Task: estimate the PET-OMAD-S (machine-learned potential) result for tetragonal ScAsGa$_{4}$Al$_{2}$N$_{8}$ in I$\bar{4}$m2, No. 119.
Answer: cell volume per atom 12 Å3/atom

Q: What does GGA-PBE give for SnSi5C3Ge3 in P3m1?
A: The cell volume per atom is 17 Å3/atom.

Task: estimate the PET-MAD-S 1.6 (machine-learned potential) result for orthorhombic Ti$_{2}$W$_{5}$ in Fmmm, No. 69.
Answer: cell volume per atom 16 Å3/atom

As measured, CuO (C2/c) at ambient pressure has a volume of 10.13 Å³/atom (diffraction).
Q: What does GGA-PBE give for cubic copper monoxide (CuO) in Fm$\bar{3}$m, No. 225 (P = 4 GPa)?
A: The cell volume per atom is 9 Å3/atom.

Task: estimate the PET-MAD-S 1.6 (machine-learned potential) result for orthorhombic TiSi$_{2}$O$_{6}$ in C222, No. 21 ((100) plane strained biaxially by -0.75%).
Answer: cell volume per atom 15 Å3/atom

In the lab, Sn (I41/amd) shows a volume of 27.06 Å³/atom (298 K, diffraction).
Task: estimate the LDA result for orthorhombic elemental tin (Sn) in Cmmm, No. 65.
Answer: cell volume per atom 27 Å3/atom

Experimentally, AgO4I (I41/a) has a volume of 14.51 Å³/atom (diffraction).
Q: What does r2SCAN+rVV10 give for tetragonal AgO$_{4}$I in I$\bar{4}$2m, No. 121?
A: The cell volume per atom is 15 Å3/atom.

Q: What does MACE-MPA-0 (machine-learned potential) give for monoclinic vanadium(III) oxyfluoride (VOF) in P2$_{1}$/c, No. 14?
A: The cell volume per atom is 11 Å3/atom.

Task: estimate the PET-MAD-S 1.6 (machine-learned potential) result for monoclinic ordered AlW$_{0.5}$Mo$_{0.5}$ in C2/m, No. 12 ((001) plane strained biaxially by -2%).
Answer: cell volume per atom 15 Å3/atom

Task: estimate the r2SCAN+rVV10 result for SnHfS2Se2 in P2/m.
Answer: cell volume per atom 24 Å3/atom

Task: estimate the PET-OMAD-S (machine-learned potential) result for trigonal HfZr$_{2}$CN$_{2}$ in P3m1, No. 156 (uniaxial [0001] strain of +1.2%).
Answer: cell volume per atom 12 Å3/atom

Measurements on Si (Fd-3m) find a volume of 20.02 Å³/atom (300 K, diffraction).
Q: What does LDA give for R8 Si in R-3?
A: The cell volume per atom is 17 Å3/atom.

Task: estimate the GGA-PBE result for cubic ScCo$_{3}$C in Pm$\bar{3}$m, No. 221.
Answer: cell volume per atom 11 Å3/atom

Task: estimate the PET-MAD-S 1.6 (machine-learned potential) result for trigonal ordered Cd$_{0.5}$Hg$_{0.5}$S in P3m1, No. 156 (uniaxial [0001] strain of +1%).
Answer: cell volume per atom 26 Å3/atom

Q: What does GGA-PBE give for orthorhombic Na$_{2}$LiAg$_{2}$F$_{5}$ in Imm2, No. 44 (P = 9 GPa)?
A: The cell volume per atom is 12 Å3/atom.

Task: estimate the GGA-PBE result for rhombohedral sodium indate (NaInO$_{2}$) in R$\bar{3}$m, No. 166 (P = 4.5 GPa).
Answer: cell volume per atom 12 Å3/atom

Measurements on unstrained NiSi (Pnma) find a volume of 12.15 Å³/atom (diffraction).
Q: What does GGA-PBE give for MnP-type nickel monosilicide in Pnma, No. 62 ((001) plane strained biaxially by +3%)?
A: The cell volume per atom is 13 Å3/atom.

Task: estimate the MACE-MPA-0 (machine-learned potential) result for hexagonal ordered Pd$_{2}$Si$_{0.5}$Ge$_{0.5}$ in P$\bar{6}$m2, No. 187.
Answer: cell volume per atom 15 Å3/atom

Measurements on unstrained CaFeSi2O6 (C2/c) find a volume of 11.23 Å³/atom (100 K, diffraction).
Task: estimate the GGA-PBEsol result for CaFeSi$_{2}$O$_{6}$ hedenbergite ((100) plane strained biaxially by -1%).
Answer: cell volume per atom 11 Å3/atom

Task: estimate the optB88-vdW result for hexagonal Sc$_{2}$TlP$_{3}$ in P$\bar{6}$m2, No. 187.
Answer: cell volume per atom 21 Å3/atom

Q: What does GGA-PBE give for rhombohedral ordered LiTa$_{0.5}$Nb$_{0.5}$O$_{3}$ in R3, No. 146 ((0001) plane strained biaxially by +1.5%)?
A: The cell volume per atom is 11 Å3/atom.

Q: What does Stillinger-Weber (force field) give for trigonal ordered ZnS$_{0.75}$Se$_{0.25}$ in P3m1, No. 156?
A: The cell volume per atom is 21 Å3/atom.

Q: What does PBE+U give for KMnTiF7 in Cmcm?
A: The cell volume per atom is 14 Å3/atom.

Q: What does r2SCAN+D3(BJ) give for rhombohedral TaSTe in R3m, No. 160?
A: The cell volume per atom is 23 Å3/atom.

Q: What does PET-OMat-S (machine-learned potential) give for tetragonal ordered Sn$_{0.0625}$Ge$_{0.0625}$Si$_{0.875}$ in P$\bar{4}$2m, No. 111 ((001) plane strained biaxially by +0.8%)?
A: The cell volume per atom is 22 Å3/atom.

In the lab, LiAg (Pm-3m) shows a volume of 15.90 Å³/atom (diffraction).
Task: estimate the r2SCAN+D3(BJ) result for CsCl-type LiAg in Pm-3m.
Answer: cell volume per atom 15 Å3/atom

In experiments on ZnPt3 (Pm-3m), the volume is 14.75 Å³/atom (diffraction).
Q: What does PET-OMat-S (machine-learned potential) give for L12 ZnPt3 in Pm-3m?
A: The cell volume per atom is 15 Å3/atom.

Q: What does GGA-PBE give for CdZn3S2Se2 in Cmm2 (+1.6% biaxial strain in the (100) plane)?
A: The cell volume per atom is 24 Å3/atom.

In the lab, unstrained In2O3 (R-3c) shows a volume of 12.61 Å³/atom (diffraction).
Q: What does GGA-PBE give for rhombohedral diindium trioxide ((0001) plane strained biaxially by +1.2%)?
A: The cell volume per atom is 13 Å3/atom.

Q: What does PET-OMAD-S (machine-learned potential) give for Cu3Au-type AuAg$_{3}$?
A: The cell volume per atom is 17 Å3/atom.

Experiment gives GaAs (F-43m) a volume of 22.59 Å³/atom (diffraction).
Q: What does GFN1-xTB (tight binding) give for zinc-blende GaAs in F-43m?
A: The cell volume per atom is 24 Å3/atom.

Task: estimate the SevenNet-0 (machine-learned potential) result for hexagonal GaAlNSb in P$\bar{6}$m2, No. 187.
Answer: cell volume per atom 22 Å3/atom